Computed values

- MoRu₃Si₂ (space group P4/mmm, no. 123): PET-OMat-S (machine-learned potential) mean atomic volume 13.3 Å^3/atom
- CuSiAsTe (space group R3m): HSE mean atomic volume 23.5 Å^3/atom
- CdSb-type zinc monoarsenide, under uniaxial strain of -0.8% in the [010] direction: PET-MAD-S 1.6 (machine-learned potential) mean atomic volume 19.3 Å^3/atom [measured: unstrained ZnAs (Pbca): volume 19.49 Å³/atom (300 K, diffraction)]
- rhombohedral bismuth(III) telluride, under uniaxial strain of -3.6% in the [1-100] direction: r2SCAN+D4 mean atomic volume 34.9 Å^3/atom [measured: unstrained Bi2Te3 (R-3m): volume 33.87 Å³/atom (diffraction)]
- CdTe (space group Cm): GGA-PBEsol mean atomic volume 34.2 Å^3/atom [measured: CdTe (F-43m): volume 34.01 Å³/atom (diffraction)]
- CuPdIn (space group C2/m, no. 12): GGA-PBEsol mean atomic volume 15.4 Å^3/atom
- Sc₅Co₄Cu (space group P4/mmm, no. 123): PET-OMat-S (machine-learned potential) mean atomic volume 15.6 Å^3/atom
- TaO2At (space group Cmcm): rVV10 mean atomic volume 20.4 Å^3/atom
- W₂Mo₄C₅Si (space group P3m1, no. 156): GGA-PBEsol mean atomic volume 10.9 Å^3/atom
- Sr₃Sc₂O₆ (space group I4/mmm, no. 139), biaxially strained by +1.2% in the (001) plane: rigid-ion Morse (force field) mean atomic volume 15.7 Å^3/atom
- ordered Hg₀.₂₅Zn₀.₇₅Te (space group P3m1, no. 156): Stillinger-Weber (force field) mean atomic volume 29.6 Å^3/atom
- HgZn4SSe4 (space group R3m): HSE12s mean atomic volume 23.7 Å^3/atom
- gamma′-TiCo₃: LDA (remark: doubtful) mean atomic volume 10.6 Å^3/atom [measured: volume 11.38 Å³/atom (diffraction)]
- GaAlO2 (space group R-3m), +2.4% uniaxial strain along [1-100]: GGA-PBEsol mean atomic volume 10.5 Å^3/atom
- MgCd2HgSeTe3 (space group Cm): HISS+SOC mean atomic volume 32.7 Å^3/atom
- L12 Pt₃Sn (space group Pm-3m, no. 221), biaxially strained by +1% in the (001) plane: PET-OMat-S (machine-learned potential) mean atomic volume 16.8 Å^3/atom [measured: unstrained Pt3Sn (Pm-3m): volume 16.00 Å³/atom (diffraction)]